DFT results

As4S3Te3 (R3m, rhombohedral)
functional: MACE-MPA-0+D3(BJ) (machine-learned potential)
remark: without LO-TO splitting
maximum zone-center phonon frequency (no LO-TO splitting): 279 cm^-1

Ca3BPO3 (P63/mmc, hexagonal)
functional: GGA-PBEsol
remark: without LO-TO splitting
maximum zone-center phonon frequency (no LO-TO splitting): 1294 cm^-1

Mo4S3Te5 (Cm, monoclinic)
functional: LDA
remark: doubtful: it includes the strain energy of another functional's geometry
heat of formation: -0.55 eV per atom

In2NP (P3m1), +1.6% biaxial strain in the (10-10) plane
functional: r²SCAN
DOS near E_F (about ±0.2 eV): 0.101 states/eV per atom
strain energy: 4.771 meV per atom
mean in-plane normal stress in the tension-positive convention: 2.426 GPa

FeVN2 (P-4m2, tetragonal), [100] axis strained uniaxially by -2%
functional: r²SCAN
DOS near E_F (about ±0.2 eV): 0.723 states/eV per atom
Fermi-surface average of v_F: 2.386 10⁵ m/s
spin polarisation of the electronic states near the Fermi level: -32.41 %
highest spin magnetic moment among all atomic sites: 2.421 Bohr magnetons

Lu2MgC2 (P-3m1, trigonal)
functional: PET-OMAD-S (machine-learned potential)
heat of formation: 0.05 eV per atom

ScAlO3 (R3), -1.5% biaxial strain in the (0001) plane
functional: GGA-PBEsol
remark: doubtful: the k-points may have missed a band edge, or a crossing of bands
electron effective mass: 2.54 m₀

GaAl3Sb2As2 (Fmm2, orthorhombic)
functional: PET-OMAD-S (machine-learned potential)
heat of formation: -0.23 eV per atom

WTe2, sheet
functional: GGA-PBE
calculated direct band gap: 1.082 eV

AlB5N5P (P3m1, trigonal)
functional: r2SCAN+D3(BJ)
volume per atom: 10.3 Å^3/atom

wurtzite indium antimonide (P63mc, hexagonal)
functional: r²SCAN
C44: 17.83 GPa
Poisson's ratio (Voigt–Reuss–Hill average): 0.282
H_V (empirical estimate): 3.319 GPa
longitudinal sound velocity v_l (polycrystalline): 3.605 km s⁻¹
v_t (polycrystal): 1.986 km s⁻¹
Θ_D (elastic): 201.0 K
experiment: InSb (F-43m): Poisson's ratio = 0.298 (isotropic average of measured elastic constants), longitudinal speed of sound = 3.66 km/s (298 K), transverse speed of sound = 1.91 km/s (293 K), Debye temperature = 200 K (calorimetric, limit at 0 K); InSb (zincblende, F-43m): hardness = 230 kgf/mm², or 2.26 GPa

magnesium metastannate (R3m, rhombohedral)
functional: LDA
volume per atom: 12.9 Å^3/atom

BiBaLi (P-62m, hexagonal), uniaxial [0001] strain of +2%, laterally clamped
functional: GGA-PBE
remark: without LO-TO splitting
maximum zone-center phonon frequency (no LO-TO splitting): 236 cm^-1

GaInAg2O4 (P2/m, monoclinic)
functional: MACE-MPA-0 (machine-learned potential)
bulk modulus B_0: 113 GPa

RuIrGe2 (Pmc21, orthorhombic)
functional: GGA-PBE
volume per atom: 15.2 Å^3/atom

wurtzite aluminum nitride, under an applied pressure of 5 GPa
functional: GGA-PBEsol
min. optical phonon freq. at Γ (imag. as negative): 234.1 cm^-1
relative permittivity ε_r (electronic contribution, averaged over directions): 4.537
directionally averaged long-wavelength refractive index: 2.130
n_e − n_o: 0.054
experiment: AlN (P63mc) at ambient pressure: electronic permittivity = 4.6, refractive index = 2.15 (infrared)

Ga5Sb4As (R3m, rhombohedral)
functional: PET-OMat-S (machine-learned potential)
min. optical phonon freq. at Γ (imag. as negative): 33.05 cm^-1

ScTe2Sb3Se (R3m, rhombohedral)
functional: GGA-PBE
lattice constant a: 4.250 angstrom
length of lattice vector c: 39.51 angstrom
volumetric mass density: 5.998 g cm⁻³
avg. NN distance r_NN: 2.948 angstrom
min. Sb–1NN distance: 2.860 angstrom
maximum first-shell bond length around antimony: 3.254 angstrom

Mg3Sb2P4 (P-43m, cubic), (001)-plane biaxial strain: +2.4%
functional: GGA-PBEsol
calculated VBM–CBM gap: 0.00 eV

NbMn2LaO6 (Pc, monoclinic)
functional: r²SCAN
net magnetic moment μ: 0.00 μB per atom

FeCaSr2O4 (Pmmm, orthorhombic)
functional: GGA-PBEsol
volume per atom: 14.8 Å^3/atom

CuSc2GeN4 (P-6m2, hexagonal)
functional: PET-OMAD-S (machine-learned potential)
remark: without LO-TO splitting
maximum zone-center phonon frequency (no LO-TO splitting): 614 cm^-1

Li2NaO3 (Amm2, orthorhombic)
functional: GGA-PBEsol
volume per atom: 10.1 Å^3/atom

Ta3SbN4O4 (Cm)
functional: r²SCAN
harmonic average of the effective mass of holes over crystal directions: 1.298 m₀